First-principles data

PET-OMat-S (machine-learned potential) run on rhombohedral barium titanate finished: lattice thermal conductivity (κxx + κyy + κzz)/3 at 300 K = 6.364 W m-1 K-1, lattice thermal conductivity κ⊥ (normal to c) at 300 K = 6.584 W m-1 K-1, κph ∥ c at 300 K = 5.923 W m-1 K-1, directionally averaged lattice thermal conductivity at 300 K without isotope scattering = 6.386 W m-1 K-1; vs measured: BaTiO3 (P4mm): thermal conductivity = 4.8 W/(m K) (250 K), thermal conductivity = 3.9 W/(m K) (single crystal, in the basal plane, 295 K, frequency-domain thermoreflectance), thermal conductivity = 2.7 W/(m K) (single crystal, along c, 295 K, scanning thermal microscopy)
PET-OMat-S (machine-learned potential) run on V2Se3 [R-3c] (remark: not the ground state) finished: formation energy from the elements = -0.66 eV atom⁻¹
DFT-HSE06 run on C2Ge7Sn [I-4m2, tetragonal] finished: N(E) within ~0.2 eV of EF = 0.157 states/eV per atom
DFT (LDA) run on Cl2FNa [P4/mmm, tetragonal] finished: cell volume per atom = 18.5 Å³/atom